Relaxed structures from a DFT study of Mn on Ba's site in BaTiO3 (R3m)

They can include metastable forms and reference structures, such as a clean host or a free molecule. Learned potentials proposed many of the starting structures, and made any amorphous part.

A periodic cell (Ba25MnO78Ti26, charge +3, atomic moments summing to 3.8 μB), relaxed in r2SCAN with forces of up to 0.10 eV/Å left:
130
Lattice="-2.8399 11.4772 -4.6628 -8.5196 -1.6396 -9.3255 -5.6797 6.5584 9.3255" pbc="T T T"
O -9.908 4.149 -11.543
O -9.964 9.021 -11.513
Ti -11.377 9.837 -10.638
Ba -8.527 8.209 -9.294
O -8.481 3.186 -9.224
O -9.959 5.749 -9.2
O -11.366 8.169 -9.201
O -12.816 10.678 -9.201
O -9.892 10.687 -9.21
O -7.103 10.674 -9.227
O -14.187 13.099 -9.224
Ti -8.649 1.602 -8.194
Ti -11.349 6.581 -8.221
Ti -8.513 11.464 -8.244
Ba -8.507 4.918 -6.984
Ba -11.342 9.852 -6.986
O -8.54 0 -6.856
O -7.03 2.431 -6.939
O -9.923 2.476 -6.886
O -11.349 4.895 -6.86
O -5.661 4.902 -6.873
O -12.811 7.408 -6.863
O -9.895 7.414 -6.872
O -7.093 7.415 -6.88
O -8.485 9.838 -6.882
Ba -5.622 9.882 -6.914
O -12.728 12.323 -6.879
O -9.921 12.325 -6.871
Ti -11.357 3.289 -5.885
Ti -5.682 3.267 -5.916
Ti -8.471 8.227 -5.883
Ti -11.319 13.122 -5.907
Ba -11.317 6.592 -4.658
Ba -8.503 1.642 -4.643
O -7.111 4.105 -4.572
Ba -5.669 6.571 -4.646
O -12.756 9.042 -4.561
Ba -14.176 11.479 -4.648
Ba -8.502 11.486 -4.631
O -5.657 1.617 -4.547
O -9.896 4.132 -4.548
O -4.214 4.123 -4.534
O -8.502 6.545 -4.545
O -7.075 9.05 -4.547
O -4.296 9.016 -4.524
O -9.962 9.057 -4.542
O -11.36 11.482 -4.55
O -5.708 11.48 -4.529
O -15.611 13.797 -4.453
O -9.917 13.964 -4.536
O -12.867 14.051 -4.546
Ti -8.475 4.919 -3.576
Ti -2.836 4.901 -3.552
Ti -11.332 9.882 -3.567
Ti -5.597 9.894 -3.569
Ti -14.324 14.693 -3.548
Ba -11.292 3.259 -2.323
Ba -5.652 3.281 -2.309
O -12.719 5.786 -2.318
Ba -8.467 8.247 -2.309
Ba -2.872 8.205 -2.279
Ba -14.192 8.277 -2.322
Ba -11.382 13.149 -2.318
Ba -5.697 13.107 -2.274
O -12.781 15.666 -2.268
O -4.077 0.842 -2.216
O -2.771 3.241 -2.222
O -8.484 3.263 -2.215
O -9.952 5.764 -2.19
O -7.07 5.752 -2.225
O -4.275 5.751 -2.21
O -11.361 8.203 -2.194
O -5.686 8.166 -2.194
O -12.803 10.713 -2.215
O -9.932 10.697 -2.223
O -7.146 10.698 -2.183
O -4.281 10.657 -2.195
O -14.201 13.134 -2.208
O -8.525 13.118 -2.212
Ti -5.673 6.565 -1.236
Ti -11.191 6.672 -1.179
Ti -14.204 11.497 -1.231
Ti -8.529 11.501 -1.229
Ti -2.846 1.694 -1.079
Mn -13.623 5.267 -0.884
O -11.861 4.835 -0.093
O -13.117 7.004 -0.094
Ba -8.494 4.922 0.033
Ba -2.856 4.964 0.03
Ba -11.356 9.898 0.033
Ba -5.683 9.857 0.034
Ba -8.52 14.754 0.026
O -4.27 2.465 0.082
O -5.687 4.891 0.124
O -10.043 7.337 0.133
O -7.17 7.393 0.125
O -4.248 7.404 0.136
O -8.556 9.795 0.124
O -12.754 12.332 0.124
O -9.97 12.336 0.126
O -7.09 12.33 0.136
O -11.373 14.755 0.092
O -1.543 2.57 0.202
Ti -5.712 3.301 1.136
Ti -5.665 13.131 1.088
Ti -11.373 13.161 1.094
Ti -8.44 8.268 1.196
Ba -11.424 6.539 2.322
Ba -5.675 6.573 2.347
O -7.109 4.13 2.443
O -4.215 4.124 2.44
O -7.104 9.035 2.417
Ba -8.525 11.524 2.359
O -9.863 14.095 2.437
O -8.511 6.55 2.465
O -9.945 9.028 2.451
O -5.687 11.463 2.456
O -7.133 14.052 2.458
O -8.309 16.725 2.828
Ti -8.583 4.932 3.423
Ti -5.638 9.887 3.452
Ti -8.487 14.744 3.565
Ba -8.532 8.22 4.694
O -8.532 13.123 4.747
O -4.279 5.741 4.778
O -5.706 8.19 4.783
O -7.126 10.695 4.765
O -7.07 5.765 4.885
Ti -5.659 6.585 5.704
O -6.72 7.419 7.489

A periodic cell (Ba25MnO78Ti26, charge +1, atomic moments summing to 3.8 μB), relaxed in r2SCAN:
130
Lattice="-2.8399 11.4772 -4.6628 -8.5196 -1.6396 -9.3255 -5.6797 6.5584 9.3255" pbc="T T T"
O -9.937 4.165 -11.523
O -9.935 9.05 -11.515
Ti -11.367 9.868 -10.626
Ba -8.521 8.251 -9.269
O -8.525 3.223 -9.183
O -9.958 5.778 -9.181
O -11.362 8.192 -9.188
O -12.829 10.706 -9.177
O -9.897 10.705 -9.181
O -7.104 10.712 -9.19
O -14.199 13.132 -9.189
Ti -11.354 6.618 -8.205
Ti -8.545 11.512 -8.201
Ti -8.513 1.783 -8.027
Ba -11.357 9.883 -6.964
O -9.941 2.465 -6.906
O -7.103 2.458 -6.913
Ba -8.515 4.993 -6.934
O -7.129 7.434 -6.857
O -8.514 9.859 -6.851
Ba -5.662 9.901 -6.925
O -12.754 12.351 -6.856
O -8.524 0.018 -6.797
O -11.347 4.911 -6.837
O -5.698 4.9 -6.843
O -12.817 7.423 -6.849
O -9.924 7.436 -6.845
O -9.952 12.354 -6.849
Ti -8.494 8.262 -5.856
Ti -11.398 13.169 -5.856
Ti -11.392 3.346 -5.826
Ti -5.613 3.343 -5.816
Ba -8.521 1.666 -4.58
Ba -11.347 6.626 -4.61
Ba -5.689 6.615 -4.62
O -4.294 9.035 -4.557
Ba -14.207 11.547 -4.633
Ba -8.525 11.512 -4.609
O -15.594 13.957 -4.553
O -5.685 1.65 -4.523
O -9.914 4.133 -4.532
O -7.137 4.133 -4.53
O -4.27 4.127 -4.533
O -8.527 6.559 -4.514
O -12.762 9.087 -4.543
O -9.97 9.077 -4.511
O -7.085 9.059 -4.526
O -11.355 11.497 -4.523
O -5.738 11.477 -4.523
O -12.791 13.977 -4.527
Ti -5.605 9.917 -3.58
Ti -14.286 14.84 -3.578
Ti -8.513 4.945 -3.543
Ti -2.838 5.001 -3.52
Ti -11.34 9.914 -3.535
Ba -14.199 8.418 -2.375
Ba -11.38 3.333 -2.257
Ba -5.701 3.318 -2.273
Ba -8.491 8.256 -2.296
Ba -2.848 8.266 -2.316
Ba -5.664 13.136 -2.286
Ba -11.375 13.173 -2.284
O -4.185 0.875 -2.196
O -8.523 3.298 -2.185
O -2.8 3.262 -2.165
O -10.014 5.79 -2.203
O -7.087 5.781 -2.181
O -4.284 5.761 -2.192
O -11.408 8.19 -2.171
O -5.674 8.183 -2.18
O -12.81 10.732 -2.19
O -9.936 10.704 -2.193
O -7.144 10.713 -2.17
O -4.271 10.686 -2.192
O -14.212 13.134 -2.185
O -8.517 13.13 -2.196
O -12.732 15.642 -2.175
O -12.893 5.738 -2.008
Ti -5.671 6.601 -1.214
Ti -8.509 11.53 -1.214
Ti -14.194 11.586 -1.193
Ti -2.94 1.723 -1.115
Ti -11.26 6.646 -1.127
Mn -14.196 6.049 -0.648
Ba -5.675 9.88 0.038
O -1.29 2.304 0.122
O -4.212 2.507 0.132
O -11.303 4.922 0.141
Ba -8.521 4.95 0.055
Ba -2.84 4.981 0.059
O -12.909 7.23 0.125
O -9.985 7.423 0.127
O -7.152 7.427 0.149
O -4.238 7.415 0.147
Ba -11.36 9.912 0.054
O -12.78 12.348 0.14
O -9.985 12.349 0.144
O -7.097 12.349 0.135
O -11.355 14.778 0.14
Ba -8.524 14.79 0.053
O -7.043 2.522 0.154
O -5.664 4.919 0.16
O -8.54 9.835 0.157
Ti -11.339 13.193 1.135
Ti -5.694 13.165 1.114
Ti -5.73 3.354 1.178
Ti -8.475 8.268 1.166
Ba -11.382 6.58 2.38
Ba -5.68 6.611 2.383
Ba -8.518 11.551 2.38
O -8.518 16.371 2.406
O -7.089 4.155 2.467
O -4.216 4.155 2.491
O -8.523 6.576 2.474
O -9.977 9.059 2.483
O -7.103 9.055 2.464
O -5.69 11.475 2.469
O -9.942 13.977 2.458
O -7.131 13.982 2.47
Ti -8.564 4.978 3.469
Ti -5.668 9.9 3.458
Ti -8.524 14.876 3.45
Ba -8.52 8.246 4.734
O -7.068 5.831 4.834
O -4.248 5.812 4.81
O -7.145 10.713 4.791
O -8.543 13.103 4.814
O -5.674 8.22 4.855
Ti -5.682 6.596 5.798
O -6.973 7.376 7.312

A periodic cell (Ba25MnO78Ti26, charge +2, atomic moments summing to 2.9 μB), relaxed in r2SCAN:
130
Lattice="-2.8399 11.4772 -4.6628 -8.5196 -1.6396 -9.3255 -5.6797 6.5584 9.3255" pbc="T T T"
O -9.905 4.158 -11.546
O -9.957 9.026 -11.511
Ti -11.381 9.842 -10.645
Ba -8.529 8.221 -9.288
O -8.475 3.179 -9.215
O -9.955 5.753 -9.2
O -11.361 8.172 -9.197
O -12.811 10.683 -9.199
O -9.886 10.697 -9.204
O -7.099 10.68 -9.227
O -14.186 13.101 -9.22
Ti -8.65 1.606 -8.197
Ti -11.345 6.588 -8.219
Ti -8.51 11.477 -8.243
Ba -8.509 4.93 -6.982
Ba -11.333 9.851 -6.989
O -8.536 0.006 -6.851
O -7.025 2.441 -6.936
O -9.92 2.481 -6.881
O -11.349 4.897 -6.854
O -5.66 4.913 -6.873
O -12.814 7.414 -6.858
O -9.896 7.416 -6.869
O -7.093 7.423 -6.881
O -8.485 9.843 -6.879
Ba -5.626 9.891 -6.911
O -12.721 12.328 -6.873
O -9.917 12.331 -6.867
Ti -11.351 3.293 -5.888
Ti -5.681 3.276 -5.916
Ti -8.468 8.237 -5.884
Ti -11.315 13.129 -5.909
Ba -11.304 6.598 -4.665
Ba -5.671 6.583 -4.65
Ba -8.501 1.648 -4.643
O -7.111 4.11 -4.572
O -12.755 9.046 -4.556
Ba -14.171 11.489 -4.649
Ba -8.493 11.491 -4.637
O -5.657 1.627 -4.546
O -9.895 4.134 -4.54
O -4.213 4.133 -4.53
O -8.504 6.544 -4.541
O -4.293 9.022 -4.522
O -9.966 9.064 -4.535
O -7.076 9.05 -4.547
O -11.36 11.487 -4.544
O -5.703 11.481 -4.525
O -9.917 13.969 -4.525
O -12.871 14.062 -4.542
O -15.612 13.803 -4.445
Ti -8.472 4.929 -3.577
Ti -2.837 4.927 -3.559
Ti -11.334 9.891 -3.565
Ti -5.601 9.901 -3.578
Ti -14.327 14.716 -3.56
Ba -11.282 3.264 -2.332
Ba -5.655 3.288 -2.312
O -12.709 5.784 -2.32
Ba -8.456 8.248 -2.32
Ba -2.876 8.217 -2.278
Ba -14.195 8.292 -2.32
Ba -5.695 13.108 -2.282
Ba -11.381 13.157 -2.319
O -12.775 15.677 -2.268
O -4.072 0.847 -2.22
O -2.765 3.244 -2.215
O -8.484 3.267 -2.206
O -9.95 5.77 -2.182
O -7.065 5.755 -2.22
O -4.27 5.756 -2.211
O -11.36 8.206 -2.187
O -5.68 8.166 -2.187
O -12.8 10.719 -2.211
O -9.931 10.7 -2.218
O -7.148 10.702 -2.179
O -4.279 10.664 -2.186
O -14.195 13.135 -2.199
O -8.522 13.119 -2.208
Ti -5.671 6.573 -1.238
Ti -11.189 6.681 -1.174
Ti -14.204 11.517 -1.234
Ti -8.529 11.504 -1.23
Ti -2.861 1.712 -1.079
Mn -13.625 5.276 -0.89
O -11.854 4.835 -0.085
O -13.115 7 -0.099
Ba -8.484 4.93 0.031
Ba -2.853 4.972 0.024
Ba -11.357 9.904 0.037
Ba -5.675 9.858 0.027
Ba -8.518 14.752 0.017
O -4.267 2.469 0.078
O -5.683 4.89 0.131
O -10.042 7.341 0.142
O -7.17 7.398 0.127
O -4.245 7.407 0.144
O -8.556 9.8 0.128
O -12.754 12.339 0.126
O -9.976 12.342 0.129
O -7.087 12.332 0.143
O -11.373 14.761 0.09
O -1.542 2.573 0.207
Ti -5.716 3.312 1.142
Ti -5.662 13.133 1.084
Ti -11.376 13.169 1.094
Ti -8.435 8.276 1.2
Ba -11.424 6.553 2.337
Ba -5.67 6.574 2.34
O -7.105 4.134 2.445
O -4.208 4.125 2.442
O -7.098 9.043 2.418
Ba -8.527 11.532 2.363
O -9.854 14.11 2.437
O -8.506 6.559 2.472
O -9.942 9.039 2.455
O -5.686 11.473 2.458
O -7.128 14.062 2.462
O -8.302 16.72 2.826
Ti -8.582 4.943 3.424
Ti -5.639 9.9 3.456
Ti -8.484 14.767 3.554
Ba -8.535 8.237 4.698
O -8.528 13.128 4.75
O -4.28 5.745 4.779
O -5.704 8.195 4.784
O -7.12 10.704 4.765
O -7.068 5.771 4.888
Ti -5.656 6.592 5.703
O -6.701 7.42 7.489

A periodic cell (Ba25MnO78Ti26, charge +4, atomic moments summing to 1 μB), relaxed in r2SCAN with forces of up to 0.11 eV/Å left:
130
Lattice="-2.8399 11.4772 -4.6628 -8.5196 -1.6396 -9.3255 -5.6797 6.5584 9.3255" pbc="T T T"
O -9.906 4.141 -11.556
O -9.926 9.045 -11.49
Ti -11.362 9.816 -10.644
O -8.526 3.318 -9.263
Ba -8.522 8.191 -9.263
O -9.949 5.779 -9.229
O -11.353 8.186 -9.206
O -7.065 10.642 -9.243
O -12.78 10.679 -9.22
O -9.862 10.702 -9.205
O -14.163 13.078 -9.235
Ti -8.519 1.48 -8.219
Ti -11.331 6.578 -8.238
Ti -8.525 11.482 -8.223
Ba -8.494 4.918 -6.976
Ba -11.322 9.841 -6.992
O -8.509 0.044 -6.879
O -9.941 2.463 -6.928
O -7.047 2.495 -6.878
O -11.338 4.89 -6.887
O -5.648 4.912 -6.887
O -9.896 7.404 -6.878
O -7.098 7.409 -6.875
O -8.482 9.83 -6.882
Ba -5.693 9.809 -6.917
O -12.698 12.3 -6.874
O -9.883 12.316 -6.869
O -12.814 7.395 -6.84
Ti -11.297 3.258 -5.954
Ti -5.674 3.289 -5.91
Ti -8.481 8.207 -5.888
Ti -11.288 13.106 -5.895
Ba -8.478 1.645 -4.653
Ba -11.285 6.582 -4.662
O -15.74 14.279 -4.681
O -9.867 4.111 -4.574
Ba -5.669 6.553 -4.631
O -12.773 9.038 -4.567
O -4.325 8.992 -4.554
Ba -14.164 11.475 -4.621
Ba -8.528 11.455 -4.613
O -5.683 11.511 -4.606
O -12.869 14.026 -4.572
O -5.637 1.614 -4.534
O -7.087 4.124 -4.548
O -4.184 4.151 -4.536
O -8.496 6.546 -4.539
O -9.967 9.047 -4.547
O -7.066 9.064 -4.542
O -11.353 11.464 -4.548
O -9.925 13.954 -4.521
O -3.061 11.621 -4.401
Ti -8.466 4.93 -3.581
Ti -11.328 9.859 -3.56
Ti -5.604 9.854 -3.589
Ti -2.804 4.805 -3.47
Ti -14.095 14.7 -3.351
Ba -11.159 3.188 -2.396
Ba -5.674 3.305 -2.308
O -2.756 3.257 -2.252
Ba -14.161 8.218 -2.271
Ba -8.462 8.224 -2.314
Ba -2.838 8.215 -2.296
Ba -11.35 13.092 -2.287
Ba -5.666 13.097 -2.283
O -14.242 13.182 -2.338
O -12.789 15.626 -2.295
O -4.035 0.844 -2.242
O -8.468 3.244 -2.213
O -10.032 5.734 -2.204
O -7.075 5.762 -2.218
O -4.265 5.758 -2.211
O -11.393 8.147 -2.25
O -5.665 8.183 -2.216
O -12.808 10.685 -2.227
O -9.922 10.661 -2.219
O -7.122 10.697 -2.208
O -4.256 10.658 -2.192
O -8.512 13.095 -2.211
O -12.97 5.606 -2.018
Ti -5.656 6.585 -1.243
Ti -8.498 11.485 -1.24
Ti -11.225 6.682 -1.138
Ti -14.204 11.335 -1.131
Ti -3.022 1.72 -0.944
Mn -13.333 4.442 -0.651
O -1.41 2.494 0.025
O -11.704 4.912 -0.021
Ba -8.487 4.945 0.013
Ba -2.846 4.962 0.041
Ba -5.651 9.848 0.022
Ba -11.34 9.865 0.041
Ba -8.494 14.696 0.027
O -4.28 2.469 0.081
O -5.685 4.887 0.136
O -9.974 7.318 0.091
O -7.131 7.397 0.131
O -4.234 7.405 0.115
O -12.783 7.491 0.102
O -8.523 9.792 0.126
O -12.754 12.339 0.088
O -9.957 12.321 0.119
O -7.06 12.312 0.137
O -11.361 14.742 0.081
Ti -11.362 13.116 1.081
Ti -5.629 13.111 1.073
Ti -5.804 3.368 1.219
Ti -8.409 8.275 1.183
Ba -5.647 6.592 2.33
O -7.087 4.105 2.448
O -4.225 4.104 2.436
Ba -11.378 6.587 2.364
O -9.942 9.021 2.448
O -7.095 9.011 2.439
Ba -8.503 11.476 2.366
O -9.886 14.018 2.41
O -8.49 6.5 2.487
O -5.67 11.457 2.454
O -7.114 14.051 2.468
O -8.496 16.648 2.656
Ti -8.556 4.972 3.529
Ti -5.611 9.915 3.466
Ti -8.543 14.608 3.529
Ba -8.534 8.224 4.681
O -8.463 13.198 4.743
O -4.212 5.719 4.769
O -7.103 10.685 4.779
O -7.061 5.73 4.883
O -5.683 8.136 4.94
Ti -5.541 6.468 5.677

A periodic cell (Ba11MnO36Ti12, charge +5), relaxed in HSE06 with forces of up to 0.20 eV/Å left:
60
Lattice="-5.6797 6.5584 -4.6628 2.8399 8.198 4.6628 5.6797 6.5584 -4.6628" pbc="T T T"
Ba -0.036 9.879 -7.017
O 1.39 12.286 -6.927
Ti -0.037 13.152 -6.166
Ti -2.715 8.399 -5.884
Ti 2.59 8.246 -5.637
O 2.753 6.573 -4.655
O -1.514 8.971 -4.653
O 4.208 9.043 -4.728
O -1.408 13.933 -4.676
O 1.35 8.999 -4.634
O -0.037 11.37 -4.59
Ba 2.839 11.517 -4.624
O 1.513 14.03 -4.614
O 4.215 14.003 -4.589
O 2.87 16.51 -4.635
O 5.464 6.669 -4.541
Ti 5.648 9.754 -3.761
Ti 2.871 14.706 -3.629
Ti -0.015 9.994 -3.44
Ti -2.74 4.83 -3.267
Ba 0.172 13.075 -2.509
Ba 0.056 3.317 -2.352
Ba -2.886 8.191 -2.369
Ba 2.827 8.231 -2.379
Ba 5.659 13.095 -2.365
O 4.208 5.731 -2.31
O -1.482 5.753 -2.325
O 5.662 8.209 -2.295
O 1.34 10.627 -2.323
O -4.222 10.726 -2.291
O -1.462 10.702 -2.29
O 2.838 13.122 -2.292
O 1.283 15.607 -2.251
O 4.422 15.639 -2.283
O 5.666 18.031 -2.34
O 1.329 5.792 -2.24
O -0.043 8.141 -2.233
O 4.141 10.682 -2.224
O -2.779 13.326 -2.12
Ti 0.056 6.595 -1.26
Ti -2.925 11.318 -1.247
Ti 2.966 11.558 -1.219
Mn -1.933 14.281 -0.7
O -1.675 12.69 -0.159
O -0.443 14.784 -0.117
O 1.376 2.564 -0.005
Ba 2.813 4.913 -0.05
Ba 0.005 9.846 -0.036
Ba 5.694 9.847 -0.046
O 4.162 12.319 0.013
O 6.96 12.295 0.014
O 1.162 12.429 0.038
Ba 2.782 14.748 -0.011
O -0.076 4.875 0.066
O 1.431 7.377 0.144
O 2.798 9.784 0.211
Ti 2.949 8.1 0.902
Ti 5.795 13.192 1.001
O 5.626 11.466 2.338
O 3.956 8.821 2.575

A periodic cell (Ba11MnO36Ti12, charge +5), relaxed in HSE06 with forces of up to 0.12 eV/Å left:
60
Lattice="-5.6797 6.5584 -4.6628 2.8399 8.198 4.6628 5.6797 6.5584 -4.6628" pbc="T T T"
O 1.343 12.305 -6.888
O 1.497 17.322 -6.888
Ti -0.054 13.074 -6.112
Ti -2.705 8.324 -5.913
Ti 2.568 8.239 -5.645
O -1.552 8.971 -4.656
O 1.313 9.002 -4.671
O 4.155 9.033 -4.704
Ba 2.789 11.508 -4.689
Ba 0.034 16.407 -4.701
O 2.719 6.572 -4.628
O -0.053 11.421 -4.621
O -1.404 13.932 -4.647
O 4.251 13.94 -4.606
O 1.535 14.033 -4.603
O 2.918 16.483 -4.625
O 5.455 6.684 -4.539
Ti 5.531 9.587 -3.62
Ti 2.89 14.696 -3.635
Ti -0.029 10.016 -3.459
Ti -2.742 4.825 -3.421
Ba 0.19 13.093 -2.466
O -1.514 5.794 -2.379
Ba -2.927 8.19 -2.415
Ba 2.779 8.206 -2.351
O 1.342 10.621 -2.376
Ba 2.816 18.07 -2.374
O 4.18 5.72 -2.281
O -0.048 8.183 -2.275
O 5.627 8.219 -2.281
O -1.435 10.721 -2.302
O 4.182 10.69 -2.291
O 2.862 13.119 -2.304
Ba 5.706 13.116 -2.318
O 1.351 15.625 -2.275
O 4.457 15.612 -2.302
O 1.274 5.773 -2.186
O -2.788 13.344 -2.085
Ti -0.024 6.67 -1.309
Ti -2.867 11.333 -1.201
Ti 2.994 11.568 -1.222
Mn -1.989 14.278 -0.742
O -1.55 12.657 -0.092
O -0.389 14.771 -0.114
O 1.264 2.673 0.037
Ba 2.802 4.907 -0.023
Ba 0.025 9.861 -0.034
O 4.183 12.302 -0.013
O 1.284 12.37 0.024
Ba 2.775 14.743 -0.024
O -0.087 4.888 0.082
O 6.976 12.304 0.061
O 1.435 7.422 0.154
O 2.83 9.793 0.165
Ti 2.973 8.129 0.919
Ti 5.794 13.166 1.038
O 5.594 11.446 2.335
O -0.029 11.498 2.282
Ba 2.865 11.494 2.305
O 4.045 8.877 2.563

A periodic cell (Ba11MnO36Ti12, charge +4, net moment 1 μB), relaxed in HSE06:
60
Lattice="-5.6797 6.5584 -4.6628 2.8399 8.198 4.6628 5.6797 6.5584 -4.6628" pbc="T T T"
Ba -0.044 9.902 -7.029
O 1.36 12.31 -6.885
Ti -0.049 13.156 -6.157
Ti -2.714 8.321 -5.887
Ti 2.585 8.278 -5.661
O 1.335 9.008 -4.652
O 4.18 9.062 -4.739
Ba 2.822 11.528 -4.669
O -1.406 13.926 -4.651
O 2.744 6.583 -4.65
O -1.524 8.953 -4.633
O -0.06 11.374 -4.585
O 1.503 14.039 -4.603
O 4.21 13.999 -4.601
O 2.878 16.505 -4.624
O 5.467 6.688 -4.53
Ti 5.621 9.759 -3.748
Ti 2.862 14.714 -3.629
Ti -2.751 4.827 -3.415
Ti -0.038 9.991 -3.448
Ba 0.181 13.077 -2.479
O -1.498 5.77 -2.369
Ba -2.918 8.18 -2.403
Ba 2.807 8.232 -2.37
Ba 5.664 13.09 -2.368
Ba 0.049 3.313 -2.35
O 4.178 5.735 -2.296
O 5.635 8.232 -2.282
O 1.339 10.623 -2.335
O -1.458 10.71 -2.283
O -4.204 10.756 -2.263
O 2.843 13.121 -2.295
O 1.351 15.612 -2.259
O 4.443 15.627 -2.293
O 1.312 5.787 -2.242
O -0.044 8.142 -2.235
O 4.143 10.681 -2.23
O -2.795 13.337 -2.084
Ti 0.004 6.577 -1.286
Ti -2.893 11.338 -1.209
Ti 2.964 11.56 -1.215
Mn -1.989 14.266 -0.735
Ba 2.789 4.895 -0.053
O -1.57 12.637 -0.09
O -0.378 14.723 -0.107
O 1.344 2.578 0.029
Ba 0.008 9.83 -0.042
Ba 5.699 9.858 -0.04
O 4.179 12.319 0.007
O 6.964 12.303 0.039
O 1.27 12.366 0.035
Ba 2.789 14.754 -0.016
O -0.097 4.892 0.06
O 1.447 7.394 0.17
O 2.812 9.785 0.202
Ti 2.97 8.114 0.927
Ti 5.785 13.207 1.005
O -0.04 11.489 2.286
O 5.609 11.422 2.357
O 4.062 8.853 2.568

A periodic cell (Ba11MnO36Ti12, charge +3, net moment 2 μB), relaxed in HSE06 with forces of up to 0.16 eV/Å left:
60
Lattice="-5.6797 6.5584 -4.6628 2.8399 8.198 4.6628 5.6797 6.5584 -4.6628" pbc="T T T"
Ba 0.042 9.857 -6.941
O 0.008 14.754 -6.879
O 1.393 12.277 -6.796
Ti -0.016 13.149 -6.03
Ti -2.702 8.366 -5.928
Ti 2.744 8.184 -5.668
O -4.478 8.427 -4.896
Ba 0.027 16.408 -4.684
Ba 0.004 6.597 -4.65
O 2.793 6.555 -4.566
O -1.611 8.924 -4.586
O 1.411 8.966 -4.643
O -0.057 11.369 -4.566
Ba 2.8 11.533 -4.599
O 1.469 14.008 -4.555
O 4.211 13.958 -4.564
O 2.879 16.432 -4.576
O 4.149 9.113 -4.501
Ti 2.835 14.762 -3.628
Ti 5.41 9.875 -3.487
Ti -2.815 4.799 -3.375
Ti 0.026 9.983 -3.406
Ba -2.929 8.182 -2.384
Ba 0.068 13.112 -2.353
O -1.305 15.465 -2.369
O -2.783 3.298 -2.278
Ba 0.011 3.322 -2.274
O 4.236 5.74 -2.27
O -1.476 5.798 -2.339
Ba 2.794 8.219 -2.302
O 1.346 10.613 -2.337
O -1.431 10.695 -2.257
O 4.278 10.652 -2.253
Ba 5.732 13.155 -2.3
O 2.817 3.301 -2.246
O 1.325 5.812 -2.196
O -0.047 8.165 -2.231
O -4.133 10.746 -2.245
O 2.863 13.084 -2.222
O 1.427 15.605 -2.221
O 4.483 15.612 -2.235
O -2.667 13.286 -1.905
Ti -0.024 6.603 -1.285
Ti -2.826 11.442 -1.199
Ti 2.901 11.665 -1.057
Mn -2.275 15.004 -0.968
Ba 2.822 4.962 0.004
Ba 0.013 9.827 0.025
O 4.22 12.289 0.04
O -0.705 14.31 -0.046
O 0.025 4.782 0.104
O 4.192 7.349 0.05
O 2.818 9.803 0.086
O 1.424 12.333 0.06
O 7.026 12.296 0.106
O 1.409 7.402 0.169
O -1.364 12.194 0.182
Ti 2.853 8.214 0.981
Ti 5.869 13.201 1.097
O 1.886 8.985 2.751

A periodic cell (Ba11MnO36Ti12, charge +2, net moment 3 μB), relaxed in HSE06 with forces of up to 0.15 eV/Å left:
60
Lattice="-5.6797 6.5584 -4.6628 2.8399 8.198 4.6628 5.6797 6.5584 -4.6628" pbc="T T T"
Ba 0.02 9.851 -6.96
O 2.904 9.748 -6.852
O -2.871 9.812 -6.857
O -1.444 12.297 -6.902
O 1.372 12.298 -6.866
O -0.002 14.757 -6.852
Ti -0.014 13.135 -6.024
Ti -2.678 8.298 -5.88
Ti 2.737 8.278 -5.774
Ba 0.029 6.558 -4.659
Ba 2.816 11.528 -4.674
Ba 0.042 16.415 -4.675
O -1.596 8.933 -4.554
O 1.36 8.966 -4.631
O -0.047 11.377 -4.58
O 4.238 13.937 -4.561
O 1.48 13.976 -4.553
O 2.862 16.369 -4.583
O 2.778 6.494 -4.537
O 4.087 9.085 -4.444
Ti 3.002 5.01 -3.56
Ti 5.453 9.772 -3.584
Ti 2.868 14.748 -3.63
Ti 0.066 9.96 -3.444
Ba -2.913 8.194 -2.364
Ba 0.08 13.116 -2.383
Ba -0.021 3.348 -2.347
O -1.441 5.82 -2.293
Ba 2.786 8.179 -2.301
O 1.373 10.608 -2.35
Ba 5.762 13.14 -2.277
O -1.342 15.545 -2.347
O 1.341 5.787 -2.186
O -0.031 8.178 -2.224
O 4.26 10.647 -2.231
O -1.412 10.732 -2.236
O -4.094 10.782 -2.223
O 2.87 13.06 -2.235
O 1.437 15.602 -2.211
O 4.438 15.564 -2.239
O -2.613 13.352 -1.835
Ti -0.071 6.58 -1.315
Ti -2.784 11.465 -1.166
Ti 2.977 11.581 -1.165
O 1.051 2 -0.154
O -0.473 14.608 -0.104
Ba 2.81 4.936 0
Ba 0.017 9.833 0.02
O 4.201 12.258 0.035
O 0 4.742 0.108
O 4.202 7.353 0.088
O 2.791 9.797 0.088
O 7.03 12.271 0.135
O 1.331 12.375 0.052
O 1.435 7.383 0.231
O -1.385 12.116 0.233
Ti 2.857 8.214 0.996
Ti -0.12 13.084 1.012
O 1.861 9.003 2.8
Mn 3.399 8.521 3.724
